TbGa2 (P6/mmm): theory against experiment

Volume: calculated: PBEsol 20.22 Å³/atom; PBE 21.22 Å³/atom; MACE-MPA-0 (machine-learned potential) 21.25 Å³/atom; r2SCAN 20.84 Å³/atom | lab: 20.94 Å³/atom (diffraction); 20.25 Å³/atom (diffraction)
Lattice constant a: calculated: PBEsol 4.191 Å | lab: 4.209 Å (diffraction); 4.18 Å (diffraction)
Formation energy: calculated: r2SCAN -0.785 eV/atom; PBE -0.658 eV/atom | lab: -216.9 kJ/mol, or -0.7493 eV/atom (formation enthalpy, high-temperature direct synthesis calorimetry)
Lattice constant c: calculated: PBEsol 3.986 Å | lab: 4.015 Å (diffraction); 4.095 Å (diffraction)